crystal, symmetry, system, experimental value, method, V/N [Å^3/atom]
Al, Fm-3m, -, volume 16.60 Å³/atom (diffraction), EAM (force field), 16.6
AgSb (silver antimonide), P3m1, -, -, GGA-PBE, 23.5
MgCdGe2O6, R3, -, -, GGA-PBEsol, 10.6
Al3BAs4, P-43m, -, -, PET-OMAD-S (machine-learned potential), 20.4
ordered AlP0.25As0.75, R3m, -, -, GGA-PBEsol, 22.3
beta-LiAl, Fd-3m, -, -, r²SCAN, 16.0
B6P, R-3m, -, -, PET-OMat-S (machine-learned potential), 8.8
SnZnSe2 (tin zinc selenide), P-4m2, -, -, PET-MAD-S 1.6 (machine-learned potential), 29.3
Pd3Pb, Pm-3m, -, volume 16.16 Å³/atom (diffraction), vdW-DF, 18.8
TaVMoC2, R3m, -, -, GGA-PBEsol, 11.2
C49 HfSi2, Cmcm, -, volume 16.23 Å³/atom (diffraction), LDA, 15.6
fcc Zr, -, -, Zr (Im-3m): volume 23.72 Å³/atom (diffraction), EAM (force field), 23.3
Hf2Ge (hafnium germanide), I4/mcm, -2.4% biaxial strain parallel to (001), -, BLYP, 19.6
cubic AlSb, -, +1.5% biaxial strain parallel to (001), unstrained AlSb (F-43m): volume 28.86 Å³/atom (diffraction), PBE+SOC, 30.7
Na2LiF3 (sodium lithium fluoride), Immm, -, -, PET-MAD-S 1.6+D3(BJ) (machine-learned potential), 10.6
FeSi-type AlPt, -, P = 3 GPa, -, PET-OMat-S (machine-learned potential), 14.6
cristobalite-like GeSe2, I-42d, -, -, GGA-PBE, 29.5
intermetallic NbCu, P63/mmc, -, -, PET-OMAD-S (machine-learned potential), 16.1
LiNO3, R-3c, +1.6% biaxial strain in the (0001) plane, -, GGA-PBEsol, 9.7
MgZn2O3 (magnesium zinc oxide), I4/mmm, -, -, SevenNet-l3i5 (machine-learned potential), 10.0
alpha-Sn, -, -, volume 34.19 Å³/atom (diffraction), r²SCAN, 35.4
zincite (ZnO), -, +1.6% biaxial strain parallel to (0001), "unstrained ZnO (P63mc): volume 11.90 Å³/atom (298 K, diffraction)", GGA-PBEsol, 12.0
intermetallic CsAu, Pm-3m, +1.6% biaxial strain parallel to (110), "unstrained CsAu (Pm-3m): volume 38.60 Å³/atom (293 K, diffraction)", GGA-PBEsol, 36.5
B3P2Sb, Imm2, -, -, GGA-PBEsol, 13.4
TaInS2 (tantalum indium sulfide), P-6m2, -, -, GGA-PBEsol, 20.2
intermetallic NbMo, Pm-3m, -, -, GGA-PBEsol, 16.3
cassiterite (SnO2), -, Pnnm before geometry optimization, volume 11.91 Å³/atom (diffraction), rigid-ion Morse (force field), 12.0
zinc-blende ZnSe, -, -, volume 22.55 Å³/atom (diffraction), GGA-PBE, 23.5
intermetallic RuNi, R-3m, -, -, GGA-PBE, 12.5
intermetallic LiPt5, P6/mmm, -, -, r²SCAN, 17.5
AlIn2P2Sb, P3m1, -, -, PET-OMAD-S (machine-learned potential), 26.3
OsO2 (osmium oxide), P42/mnm, -3% biaxial strain parallel to (110), unstrained OsO2 (P42/mnm): volume 10.75 Å³/atom (diffraction), GGA-PBE, 10.5